r2SCAN+SOC run on In6AsPS4 (space group C2/m) finished: computed E_g = 0.0 eV
HSE06 hybrid DFT run on Mg3CaO4 (space group Pmmm) finished: computed E_g = 5.7 eV
DFT (PBEsol) run on In3Ga2N5 (space group R3m) finished: E_f = -0.2 eV per atom
HSE06+D3 run on AlCl3 (aluminum trichloride) (space group R-3) finished: lowest q = 0 optical phonon frequency ν_opt (minus sign if imaginary) = 114.6 1/cm
r2SCAN+D3(BJ) run on LaSbO4 (lanthanum orthoantimonate) (space group I41/a) finished: static relative permittivity = 19
AM05 run on Sc2Co2MnFeGe4 (space group C222) (remark: not the ground state; doubtful: the result may owe much to the strain of another method's geometry) finished: N(E) within ~0.4 eV of E_F = 0.954 states/eV per atom, spin polarization ratio near the Fermi energy = -26.41 %, maximum atom-resolved spin moment = 2.627 μB
DFT (PBEsol) run on TiRh (space group Cmcm), on the lattice of VRh finished: electron-phonon interaction constant lambda = 0.589, electron mean free path at room temperature = 4.431 nm
MS1 run on SrSc2O4 (space group Fd-3m) finished: computed E_g = 4.2 eV
r2SCAN meta-GGA run on PdSn (space group P63/mmc) finished: V/N = 20 Å^3/atom; vs experimental value: PdSn (Pnma): volume 18.74 Å³/atom (diffraction)
HSE06 hybrid DFT run on AlCd (space group P-6m2), 3:3 superlattice finished: computed E_g = 0.0 eV
r2SCAN+D3(BJ)-ATM run on Ag2ScF5 (space group Immm), under 6 GPa finished: V/N = 13 Å^3/atom
DFT (PBEsol) run on Tl3IBr2 (space group Immm) finished: E_f = -0.8 eV per atom
r2SCAN+D3(BJ) run on Mg2HgZnS4 (space group R3m) finished: E_f = -1.2 eV per atom
WC run on Cr4Ru (space group I4/m), (001) biaxial strain, ε = +2% finished: N(E) within ~0.2 eV of E_F = 1.195 states/eV per atom
HSE06+D3(BJ) run on YGaTe3 (space group Cmc21) finished: bulk modulus B_0 = 32 GPa
HSE06 hybrid DFT run on Cd3Ga3As3SeS2 (space group Cm) finished: E_f = -0.6 eV per atom